| compound | symmetry | case | theory | remark | result | measured |
|---|---|---|---|---|---|---|
| Ba2 Mn1 Mo1 O6 | Fm-3m | - | RPBE | - | theoretical band gap 0.00 eV | - |
| rhombohedral double perovskite Ba2BiTaO6 | - | - | DFT (PBEsol) | - | V/N 15.5 Å^3/atom | - |
| Ga3AlP3As | Cm | -1.5% uniaxial strain along [010] | WC | - | hole effective mass mh* harmonically averaged over directions 0.194 m_0; strain energy 1.932 meV per atom; uniaxial stress σ (positive in tension) -1.933 GPa | - |
| La1 Lu2 O6 Y1 | Pm | - | DFT (PBE) | - | average Lu-site bond length (first coordination sphere) 2.295 Å | - |
| La4 O12 Si2 Zr1 | R-3 | -1.6% biaxial strain in the (0001) plane | HSE06@PBE | - | theoretical band gap 6.20 eV | - |
| Ni1 O4 Rb1 Si1 | Pna21 | - | PBE+U | - | V/N 16.3 Å^3/atom | - |
| Cu1 In1 Sn1 | I4/mmm | on the lattice of AgCuSn | PBEsol+D3(BJ) | - | theoretical band gap 0.00 eV | - |
| Cl4 Zr1 | P2/c | - | PBE+D2 | doubtful | hole effective mass mh* harmonically averaged over directions 1.984 m_0 | - |
| Al1 Ga1 O6 Sc2 | P-6m2 | -0.75% biaxial strain in the (10-10) plane | DFT (PBEsol) | - | c-axis length 11.53 Å; density 4.432 g/cm3; mean distance to the closest neighbouring atom 1.931 Å; minimum first-shell distance around Al 1.845 Å; longest Al bond length in the first coordination shell 1.885 Å; ε⊥ (normal to the (10-10) plane) 0.715 % | - |
| Nb1 Se2 | - | nanosheet | DFT (PBEsol) | - | near-Fermi-level density of states (DOS, window half-width ≈ 0.2 eV) 0.867 states/eV per atom; average two-dimensional elastic modulus E2D 82.71 N/m | - |
| O8 Ti3 Zr1 | Cm | +3% biaxial strain in the (010) plane, other dimensions held | rigid-ion Morse (force field) | - | strain energy 27.82 meV per atom; mean in-plane stress σ∥ (positive = tensile) 11.22 GPa | - |
| Li4Mn4PAs3 | P4mm | - | DFT (PBE) | doubtful | near-Fermi-level density of states (DOS, window half-width ≈ 0.4 eV) 0.451 states/eV per atom | - |
| C | - | nanosheet, +1% uniaxial strain in its plane, at right angles to a shortest lattice vector, other dimensions held | rSCAN | - | lowest optical phonon frequency at Γ (imaginary shown as negative) 897.8 cm⁻¹ | - |
| Ba1 O6 Pb1 Ti2 | P4mm | - | HSE03 | - | theoretical minimum direct band gap 3.458 eV | - |
| Mo2S3Te | P3m1 | - | DFT-LDA | - | V/N 18.5 Å^3/atom | - |
| Sn4S5Se3 | Pm | on the lattice of Mo4S5Se3 | PBE+D3(BJ) | - | near-Fermi-level density of states (DOS, window half-width ≈ 0.4 eV) 0.361 states/eV per atom | - |
| Cd1 Mn5 Te6 | C2/m | - | DFT-LDA | - | theoretical band gap 0.00 eV | - |
| Hf2 S6 Ti1 | C2/m | -1% biaxial strain in the (001) plane | LAK | - | theoretical band gap 0.91 eV | - |
| Ge1 O4 Ti1 | P-3m1 | +0.75% uniaxial strain along [11-20] | MACE-MPA-0 (machine-learned potential) | - | V/N 23.1 Å^3/atom | - |
| Ge1 Si1 Ta2 | Pmmm | - | r2SCAN meta-GGA | - | density 11.88 g/cm3; mean distance to the closest neighbouring atom 2.608 Å; a-axis lattice constant 3.566 Å; cell parameter along the b axis 3.806 Å; c-axis length 4.765 Å; ⟨dNN⟩ (Ta site, 12-fold coordination) 2.878 Å | - |
| Ge1 O4 Si1 | P-3m1 | at 2 GPa | HSE06@PBE | - | theoretical band gap 5.79 eV | - |
| Na2WF4Cl2 | P4/mmm | - | DFT (PBE) | - | density 3.143 g/cm3; mean distance to the closest neighbouring atom 2.289 Å; a-axis lattice constant 4.271 Å; c-axis length 10.91 Å; ⟨dNN⟩ (Na site, 8-fold coordination) 3.068 Å | - |
| rock-salt ZrN | Fm-3m | +2.25% uniaxial strain along [001] | DFT (PBEsol) | - | V/N 12.0 Å^3/atom | unstrained ZrN (Fm-3m): volume = 11.99 Å³/atom (diffraction) |
| CuFeSeTe | Pmm2 | - | LDA (VWN) | doubtful | near-Fermi-level density of states (DOS, window half-width ≈ 0.4 eV) 0.446 states/eV per atom | - |